DFT results

Task: estimate the GGA-PBE result for ordered SnS₀.₂₅Se₀.₅Te₀.₂₅ in Pmmm.
Answer: mean atomic volume 28.1 Å³/atom

Q: What does GGA-PBEsol give for ZrGeSi in F222?
A: The mean atomic volume is 16.9 Å³/atom.

Q: What does GGA-PBEsol give for BaTe₂S in P4̄2₁m?
A: The mean atomic volume is 31.4 Å³/atom.

Q: What does DFT-LDA give for Ag2As2S3Te3 in Cm?
A: The mean atomic volume is 23.8 Å³/atom.

Task: estimate the PET-MAD-S 1.6+D3(BJ) (machine-learned potential) result for ordered Cd₀.₇₅Hg₀.₂₅Se₀.₂₅S₀.₇₅ in Pm.
Answer: mean atomic volume 26.0 Å³/atom

Task: estimate the GGA-PBEsol result for tellurium (Te) in Cmmm.
Answer: mean atomic volume 31.1 Å³/atom
As measured, Te (P3121) has a volume of 34.00 Å³/atom (diffraction).

Task: estimate the GGA-PBEsol result for cobalt platinum boride (CoPtB) in Fmmm.
Answer: mean atomic volume 10.5 Å³/atom

Task: estimate the PET-OMat-S (machine-learned potential) result for Pt8GeSi7 in Pm.
Answer: mean atomic volume 15.5 Å³/atom

Task: estimate the GGA-PBE result for intermetallic Ca₃LaSn₂ in P3̄m1.
Answer: mean atomic volume 31.2 Å³/atom

Q: What does PET-OMat-S (machine-learned potential) give for ordered Al₀.₇₅Ga₀.₂₅Se in I4̄2m?
A: The mean atomic volume is 23.7 Å³/atom.

Task: estimate the PET-OMAD-S (machine-learned potential) result for ordered In₀.₂₅Ga₀.₅Al₀.₂₅P₀.₅As₀.₅ in Pm.
Answer: mean atomic volume 22.7 Å³/atom

Q: What does Tersoff (force field) give for ordered Si₀.₃₇₅Ge₀.₆₂₅ in Cm?
A: The mean atomic volume is 22.8 Å³/atom.

Q: What does GGA-PBE give for CaCdF4 in P4/mmm?
A: The mean atomic volume is 13.9 Å³/atom.

Q: What does GGA-PBEsol give for tetragonal strontium titanate?
A: The mean atomic volume is 11.8 Å³/atom.
In the lab, it shows a volume of 11.84 Å³/atom (diffraction).

Task: estimate the PET-OMAD-S+D3(BJ) (machine-learned potential) result for CsRbPdBrCl5 in Imm2.
Answer: mean atomic volume 26.2 Å³/atom

Task: estimate the GGA-PBEsol result for potassium hexafluorotitanate (K₂TiF₆) in P3̄m1.
Answer: mean atomic volume 14.6 Å³/atom
Experimentally, it has a volume of 14.63 Å³/atom (diffraction).

Q: What does PET-OMat-S (machine-learned potential) give for AlBN₂ in P3m1?
A: The mean atomic volume is 8.4 Å³/atom.

Q: What does GGA-PBE give for cadmium selenate (CdSeO₄) in Pmn2₁?
A: The mean atomic volume is 14.5 Å³/atom.

Q: What does PET-OMat-S (machine-learned potential) give for LuF3 in P-3m1?
A: The mean atomic volume is 13.8 Å³/atom.

Q: What does GGA-PBEsol give for fluorite-type Al₂Cu?
A: The mean atomic volume is 15.7 Å³/atom.
Experiment gives Al2Cu (I4/mcm) a volume of 14.96 Å³/atom (diffraction).

Task: estimate the DFT-LDA result for α-germanium selenide.
Answer: mean atomic volume 21.8 Å³/atom
In experiments on GeSe (Pnma), the volume is 22.57 Å³/atom (diffraction).

Q: What does PET-OMat-S (machine-learned potential) give for ordered Si₀.₈₇₅Ge₀.₁₂₅ in P4̄3m?
A: The mean atomic volume is 20.8 Å³/atom.

Q: What does GGA-PBE give for triiron aluminide (Fe₃Al) in Fm3̄m?
A: The mean atomic volume is 11.9 Å³/atom.

Task: estimate the MACE-MPA-0 (machine-learned potential) result for calcium palladium germanide (CaPd₂Ge₂) in I4/mmm.
Answer: mean atomic volume 19.2 Å³/atom